Simulation summary

KLi2O12Si4V (C2) was studied in r²SCAN, where its net spin moment equals 0.00 μB/atom.
Within r2SCAN+U, brookite O2Ti (Pbca) is found to have a cell volume per atom of 10.8 A^3/atom. Experiment gives it a volume of 10.72 Å³/atom (diffraction).
Within PBEsol ΔSCF, Al13Ca3Gd9N4O44Si7 (C2) is found to have a Stokes shift energy of trivalent cerium of 0.34 eV.
Ba2Fe2O5 (Imma) (element: O, temperature: 1200, vacancies: 2) was studied in PET-OMat corrected by r2SCAN+U, by classical dynamics, where its log₁₀ of the oxygen self-diffusion coefficient (or its upper limit) from molecular dynamics with a DFT-corrected interatomic potential at 1200 K with 2% of O sites vacant equals -5.60 cm²/s, its log O-ion conductivity (or upper bound) at 1200 K with 2% O vacancies equals 0.00 log₁₀ of S/cm and its Arrhenius barrier E_act for O diffusion at a vacancy fraction of 2% on O sites, by MD with a DFT-corrected force field equals 0.46 eV.